When SbFeO<sub>3</sub> [R3m] is calculated with PET-OMat-S (machine-learned potential), the average volume per atom is 13.8 Å³/atom.
We ran PET-MAD-S 1.6 (machine-learned potential) on Ba<sub>2</sub>ZnH<sub>6</sub> [I4/mmm] and found that its average volume per atom is 13.6 Å³/atom.
When ordered CoGe<sub>0.25</sub>Si<sub>0.75</sub> [R3] (+3% biaxial strain in the (10-10) plane) is calculated with PET-OMat-S+D3(BJ) (machine-learned potential), the average volume per atom is 11.3 Å³/atom.
When wurtzite GaP (-0.75% biaxial strain in the (0001) plane) is calculated with PET-OMat-S (machine-learned potential), the average volume per atom is 20.6 Å³/atom. Experiment gives unstrained GaP (F-43m) a volume of 20.24 Å³/atom (diffraction).
We ran DFT (PBE) on AgCuAu<sub>2</sub>Sn<sub>2</sub> [Immm] (-1.5% uniaxial strain along [001]) and found that its average volume per atom is 19.9 Å³/atom.
When NdFeNi4 [P-6m2] (at 12 GPa) is calculated with SevenNet-l3i5 (machine-learned potential), the average volume per atom is 13.3 Å³/atom.
When Mo<sub>2</sub>N [R-3m] is calculated with MACE-MPA-0 (machine-learned potential), the average volume per atom is 11.9 Å³/atom. Measurements on Mo2N (I41/amd) find a volume of 11.76 Å³/atom (diffraction).
We ran PBE+D4 on β-NaS [P6<sub>3</sub>/mmc] (+0.5% uniaxial strain along [0001]) and found that its average volume per atom is 21.9 Å³/atom. When unstrained NaS (R-3m) is measured, the volume is 26.23 Å³/atom (diffraction).
We ran rev-vdW-DF2 on GeSiCSn [R3m] and found that its average volume per atom is 17.7 Å³/atom.
When SrHfO<sub>3</sub> [R3m] is calculated with DFT-LDA, the average volume per atom is 13.5 Å³/atom.
When TiMo<sub>2</sub>Co<sub>2</sub>Si<sub>3</sub> [Cmcm] (at 2 GPa) is calculated with PET-MAD-S 1.6 (machine-learned potential), the average volume per atom is 12.9 Å³/atom.
When lacunar spinel V<sub>4</sub>AlS<sub>8</sub> [F-43m] is calculated with MACE-MPA-0 (machine-learned potential), the average volume per atom is 17.5 Å³/atom.
When Nb<sub>4</sub>AlN<sub>5</sub> [C2/m] (-1% biaxial strain in the (100) plane) is calculated with PET-OMat-S (machine-learned potential), the average volume per atom is 10.4 Å³/atom.
When Cs<sub>2</sub>SiF<sub>6</sub> [Fm-3m] (-1% uniaxial strain along [111]) is calculated with r2SCAN+D3(BJ), the average volume per atom is 19.0 Å³/atom. When unstrained Cs2SiF6 (Fm-3m) is measured, the volume is 19.52 Å³/atom (diffraction).
We ran DFT (PBE) on SmCr<sub>2</sub>Cu<sub>2</sub>Al [P6/mmm] and found that its average volume per atom is 17.0 Å³/atom.
When In<sub>2</sub>VPO<sub>8</sub> [Amm2] (+3.6% biaxial strain in the (001) plane) is calculated with rev-vdW-DF2, the average volume per atom is 13.6 Å³/atom.
When Zr3Ti3In2C2 [P-4m2] is calculated with MACE-MPA-0 (machine-learned potential), the average volume per atom is 17.2 Å³/atom.
When wurtzite AlN [P63mc] (-4.5% biaxial strain in the (11-20) plane) is calculated with rSCAN, the average volume per atom is 9.8 Å³/atom. As measured, unstrained AlN (P63mc) has a volume of 10.43 Å³/atom (diffraction).
We ran r2SCAN+rVV10 on rock-salt KCl and found that its average volume per atom is 30.2 Å³/atom. Experimentally, KCl (Fm-3m) has a volume of 31.08 Å³/atom (298 K, diffraction).
When SnGe<sub>2</sub>Se<sub>3</sub> [Cm] (+1.6% biaxial strain in the (001) plane) is calculated with DFT (PBEsol), the average volume per atom is 24.1 Å³/atom.
We ran DFT-LDA on PtPdNi2Si4 [Pm] and found that its average volume per atom is 13.1 Å³/atom.
We ran DFT (PBE) on ZnTiO<sub>3</sub> [Pna2<sub>1</sub>] and found that its average volume per atom is 10.4 Å³/atom.
We ran PET-OMat-S (machine-learned potential) on Ga<sub>5</sub>AlP<sub>6</sub> [Pm] (+1.5% biaxial strain in the (001) plane) and found that its average volume per atom is 21.4 Å³/atom.
When Hf<sub>2</sub>VRh [I4<sub>1</sub>/amd] is calculated with MACE-MPA-0 (machine-learned potential), the average volume per atom is 17.6 Å³/atom.
When CdHgAsI [R3m] (+2.25% biaxial strain in the (11-20) plane) is calculated with DFT (PBEsol), the average volume per atom is 34.4 Å³/atom.
We ran vdW-DF-cx on CsRbCl2 [P-3m1] (+1% biaxial strain in the (0001) plane) and found that its average volume per atom is 38.5 Å³/atom.
When Li<sub>2</sub>Be<sub>2</sub>SiS [P4mm] is calculated with DFT-LDA, the average volume per atom is 13.0 Å³/atom.
We ran DFT (PBEsol) on Re<sub>6</sub>IrPd [P-6m2] and found that its average volume per atom is 14.4 Å³/atom.
When ordered Mg<sub>0.625</sub>Cd<sub>0.375</sub>S [P222] is calculated with WC, the average volume per atom is 23.6 Å³/atom.
We ran DFT (PBEsol) on TaVSe<sub>5</sub> [I4mm] (at 2 GPa) and found that its average volume per atom is 34.6 Å³/atom.
When Cs<sub>2</sub>MnF<sub>6</sub> [Fm-3m] is calculated with r2SCAN meta-GGA, the average volume per atom is 19.8 Å³/atom.
When BaSrInTaO<sub>6</sub> [F-43m] is calculated with DFT (PBE), the average volume per atom is 14.5 Å³/atom.